Calculated properties

When LiBO2 (P21/c) is measured, the volume is 9.26 Å³/atom (diffraction). According to r2SCAN, LiBO$_2$ [P$\bar{4}$m2, tetragonal] has an atomic volume of 7 Å^3/atom. In the lab, VOF3 (P21/c) shows a volume of 13.02 Å³/atom (183 K, diffraction). At the r2SCAN level, VOF$_3$ [I4$_1$/a, tetragonal] shows an atomic volume of 13 Å^3/atom. At the r2SCAN level, Si$_5$C$_4$ [I4$_1$/amd, tetragonal] (ISPIN = 1) shows an atomic volume of 11 Å^3/atom. At the optB86b-vdW level, LaSb2Te5 [P4/nmm] shows an atomic volume of 31 Å^3/atom. At the HSE06 level, CdBi$_4$Sr$_3$O$_{12}$ [P1, triclinic] shows an atomic volume of 15 Å^3/atom. At the r2SCAN level, PdTbAs [P6$_3$mc, hexagonal] shows an atomic volume of 20 Å^3/atom. At the r2SCAN level, ScMg$_4$O$_5$ [R$\bar{3}$m, rhombohedral] shows an atomic volume of 10 Å^3/atom. According to r2SCAN, Sr$_2$SiO$_4$ [C2/c, monoclinic] has an atomic volume of 15 Å^3/atom. According to r2SCAN, HfZnO$_3$ [R$\bar{3}$c, rhombohedral] has an atomic volume of 12 Å^3/atom. At the r2SCAN level, half-Heusler PtScSb [F$\bar{4}$3m, cubic] shows an atomic volume of 21 Å^3/atom. According to HSE06, NbTiHgLiO$_6$ [Pc, monoclinic] has an atomic volume of 11 Å^3/atom. According to r2SCANh, AlIn$_2$N$_3$ [Cc, monoclinic] has an atomic volume of 14 Å^3/atom. As measured, SiO2 (P3121) has a volume of 12.56 Å³/atom (diffraction). At the r2SCAN level, SiO$_2$ [C2, monoclinic] shows an atomic volume of 15 Å^3/atom. According to r2SCAN, Ba4Pd3Si20 [Pm-3n] has an atomic volume of 21 Å^3/atom. At the r2SCAN level, Ti$_3$Y$_2$O$_9$ [Pnma, orthorhombic] shows an atomic volume of 12 Å^3/atom. At the r2SCAN+U level, NiMn5O12 [Cmmm] shows an atomic volume of 9 Å^3/atom. At the HSE06+D3 level, Mg$_2$GeS$_3$ [P$\bar{3}$m1, trigonal] shows an atomic volume of 18 Å^3/atom. At the r2SCAN+rVV10 level, Zr$_2$HfB$_6$ [R$\bar{3}$m, rhombohedral] shows an atomic volume of 10 Å^3/atom. According to r2SCAN, inverse Heusler CoFe$_2$Si [F$\bar{4}$3m, cubic] has an atomic volume of 11 Å^3/atom. Measurements on CuAlS2 (I-42d) find a volume of 18.38 Å³/atom (diffraction). According to r2SCAN+rVV10, chalcopyrite CuAlS2 [I-42d] has an atomic volume of 18 Å^3/atom. At the r2SCAN level, Cu$_{24}$OTe$_{16}$ [Pmm2, orthorhombic] shows an atomic volume of 19 Å^3/atom. According to r2SCAN+rVV10, BaPdP2O7 [C2/m] has an atomic volume of 15 Å^3/atom. At the vdW-DF-cx level, Nb$_2$TiTe$_6$ [C2/m, monoclinic] shows an atomic volume of 26 Å^3/atom. At the r2SCAN+rVV10 level, SbS2 [Fd-3m] shows an atomic volume of 24 Å^3/atom.